DFT results

Task: estimate the r2SCAN+rVV10 result for Zr<sub>2</sub>Y<sub>2</sub>Na<sub>2</sub>N<sub>5</sub> (P-3m1).
Answer: cell volume per atom 15.2 Å³ per atom

Task: estimate the DFT (r2SCAN) result for Ta<sub>7</sub>Sb<sub>2</sub>Se (Pmm2).
Answer: cell volume per atom 19.4 Å³ per atom

Q: What does hybrid DFT (HSE06) give for La3ThW6O24 (P-1)?
A: The cell volume per atom is 15.1 Å³ per atom.

Q: What does HSE06+D3 give for BeAlAsTe (R3m)?
A: The cell volume per atom is 21.8 Å³ per atom.

Task: estimate the DFT (r2SCAN) result for Gd16NbSi7O40 (P1).
Answer: cell volume per atom 13.1 Å³ per atom

Q: What does DFT (r2SCAN) give for ScSF (P4<sub>2</sub>/mmc)?
A: The cell volume per atom is 18.0 Å³ per atom.

Task: estimate the hybrid DFT (HSE06) result for La<sub>2</sub>C<sub>3</sub>O<sub>9</sub> (R-3c).
Answer: cell volume per atom 14.3 Å³ per atom

Q: What does BEEF-vdW give for Tl<sub>2</sub>NdCa (P4/mmm)?
A: The cell volume per atom is 30.7 Å³ per atom.

Q: What does DFT (r2SCAN) give for CoFeB (P4/mbm)?
A: The cell volume per atom is 8.9 Å³ per atom.

Q: What does DFT (r2SCAN) give for Sc<sub>2</sub>Au<sub>4</sub>PtMgO<sub>8</sub> (C2/m)?
A: The cell volume per atom is 13.3 Å³ per atom.

Q: What does DFT (PBEsol) give for Ti5TaAlSnO (Pmn21)?
A: The cell volume per atom is 15.4 Å³ per atom.

Q: What does r2SCAN+rVV10 give for ReCuAgCl<sub>6</sub> (P2<sub>1</sub>)?
A: The cell volume per atom is 22.5 Å³ per atom.

Q: What does DFT (r2SCAN) give for CsCuZrTe3 (Cmcm)?
A: The cell volume per atom is 32.9 Å³ per atom.

Q: What does DFT (r2SCAN) give for Zr<sub>3</sub>S<sub>4</sub> (Cmmm)?
A: The cell volume per atom is 19.7 Å³ per atom.

Task: estimate the hybrid DFT (HSE06) result for MgLi<sub>2</sub>O<sub>2</sub> (P4<sub>2</sub>/nmc).
Answer: cell volume per atom 9.7 Å³ per atom

Q: What does r2SCAN+rVV10 give for Lu<sub>2</sub>PbS<sub>4</sub> (Pnma) (NSP calculation)?
A: The cell volume per atom is 23.5 Å³ per atom.

Q: What does DFT (r2SCAN) give for CoTaGe (F-43m)?
A: The cell volume per atom is 15.1 Å³ per atom.

Q: What does DFT (r2SCAN) give for CuIrNi<sub>4</sub>TaTe<sub>2</sub> (C2/m)?
A: The cell volume per atom is 15.7 Å³ per atom.

Q: What does DFT (r2SCAN) give for ZrHf<sub>2</sub>N (Cmmm)?
A: The cell volume per atom is 17.6 Å³ per atom.

Q: What does r2SCAN+rVV10 give for PbCaS<sub>2</sub> (I4<sub>1</sub>/amd)?
A: The cell volume per atom is 24.7 Å³ per atom.

Task: estimate the DFT (r2SCAN) result for V<sub>24</sub>Sc<sub>6</sub>C<sub>25</sub> (P1).
Answer: cell volume per atom 10.4 Å³ per atom

Q: What does DFT (r2SCAN) give for Al<sub>4</sub>Zr<sub>2</sub>C<sub>5</sub> (R-3m)?
A: The cell volume per atom is 12.0 Å³ per atom.
When Al4Zr2C5 (R3m) is measured, the volume is 11.86 Å³/atom (diffraction).

Q: What does DFT (r2SCAN) give for Rh<sub>2</sub>Mg<sub>2</sub>Sr (I4/mmm)?
A: The cell volume per atom is 21.0 Å³ per atom.

Q: What does optB86b-vdW give for GeS (P63mc)?
A: The cell volume per atom is 21.5 Å³ per atom.
In experiments on GeS (Pnma), the volume is 20.54 Å³/atom (diffraction).